Simulation summary

At the GGA-PBE level, LiLaH3 (No. 221) shows an atomic volume of 11 Å3/atom. At the GGA-PBE level, LaMgSi (No. 129) shows a density of 4.35 g cm⁻³, an energy relative to competing phases of 48 meV/atom, an atomization energy per atom of 3.94 eV atom⁻¹ and a DOS at E_F of 0.53 per eV per atom. At the GGA-PBE level, Li2SnF6 (P42/mnm) shows a theoretical bandgap energy of 5.0 eV. According to r2SCAN meta-GGA, Bi2InO4Cl (No. 123) has an atomic volume of 16 Å3/atom. According to r2SCAN meta-GGA, CsRbBa2Br6 (No. 71) has a magnetization M of 0.0 μB per atom. At the r2SCAN meta-GGA level, SrSmIr (Pbcm) (remark: 4f moments left out) shows a magnetization M of 0.0 μB per atom. According to r2SCANh, ScBN2 (No. 122) has a theoretical minimum direct band gap of 2.30 eV, a density of 4.08 g cm⁻³ and an energy relative to competing phases of 508 meV/atom. At the HSE06 hybrid DFT level, Y3SnBr5 (No. 12) shows a theoretical bandgap energy of 0.6 eV. According to r2SCAN meta-GGA, Ca3Mn2N2F4 (Immm) has an E(lowest non-FM order) − E(FM) of -600 meV per magnetic atom. According to r2SCAN+U, VO2Cl (No. 46) has a heat of formation of -1.9 eV atom⁻¹. When VO2Cl (phase not stated) is measured, the formation enthalpy is -776.6 kJ/mol (298 K). According to HSE06 hybrid DFT, Li4ZnIrO6 (No. 5) has a heat of formation of -1.5 eV atom⁻¹. According to r2SCAN meta-GGA, LuY3H6 (No. 216) has a heat of formation of -0.7 eV atom⁻¹. According to HSE06 hybrid DFT, TlMo2F7 (No. 225) has a magnetization M of 0.0 μB per atom. At the r2SCAN+U level, Mn2Fe6O11 (No. 1) shows a theoretical bandgap energy of 0.8 eV. According to r2SCAN meta-GGA, wolframite InTaO4 has a bulk modulus B of 190 GPa, a G of 76 GPa and a Young's modulus of elasticity of 202 GPa. In experiments on it, the bulk modulus is 179 GPa (powder, X-ray diffraction under pressure). According to r2SCAN meta-GGA, OsN2F3 (No. 15) has a density of 5.40 g cm⁻³ and an atomization energy per atom of 4.47 eV atom⁻¹. According to PBEsol+DMFT at 600 K with a fixed double counting, paramagnetic, VSb2 (No. 58) (double counting: fixed, kelvin: 600) has a band gap of the paramagnetic state from DMFT of 0.0 eV, a largest long-lived local moment of the paramagnet along a single axis from dynamical mean-field theory of 2.6 μB and a largest instantaneous local magnetic moment along one axis from DMFT of 2.95 μB. According to r2SCAN meta-GGA, Mn3Co6Ge2As (No. 139) has a maximum local magnetic moment of 3.29 μB, a volume magnetization μ_0M of 1.34 T, a magnitude of the spin polarisation of the Fermi-level density of states of 97 % and an E(lowest non-FM order) − E(FM) of 132 meV per magnetic atom. According to r2SCAN+U, Na3Cr5O8 (No. 194) has a density of 4.52 g cm⁻³, an energy relative to competing phases of 32 meV/atom and a DOS at E_F of 0.02 per eV per atom. At the HSE06 hybrid DFT level, BiGa3S6 (No. 146) shows a theoretical bandgap energy of 2.1 eV. According to GGA-PBE, Ga2Zr4TiN3 (No. 160) has a theoretical bandgap energy of 0.0 eV. At the HSE06 hybrid DFT level, hexagonal SmMnO3 (remark: 4f levels left out) shows a theoretical minimum direct band gap of 2.56 eV. At the HSE06 hybrid DFT level, double perovskite Ba2CaOsO6 shows a theoretical minimum direct band gap of 1.19 eV. At the r2SCAN0 level, CsLiWO4 (No. 82) shows a heat of formation of -2.4 eV atom⁻¹. According to r2SCAN meta-GGA, Mn2Cl3 (No. 216) has a density of 2.70 g cm⁻³ and an atomization energy per atom of 3.28 eV atom⁻¹. According to r2SCAN meta-GGA, Cu2NiO3 (No. 15) has a heat of formation of -0.9 eV atom⁻¹. According to r2SCAN+D3, MgF2·4H2O (No. 14) has a theoretical minimum direct band gap of 6.24 eV. According to GGA-PBE, AlCrO3 (No. 148) has a heat of formation of -2.5 eV atom⁻¹. According to r2SCAN+U, Na2MnBr4 (Cmmm) has a density of 3.47 g cm⁻³ and an energy relative to competing phases of 3 meV/atom. According to r2SCAN+rVV10, HgO (P63/mmc) has an atomic volume of 14 Å3/atom. When HgO (Imm2) is measured, the volume is 16.13 Å³/atom (diffraction). At the r2SCAN+rVV10 level, HgAl2Te4 (No. 121) shows a magnetization M of 0.0 μB per atom. At the r2SCANh level, NaLi2BeAlS4 (No. 7) shows a theoretical bandgap energy of 4.0 eV.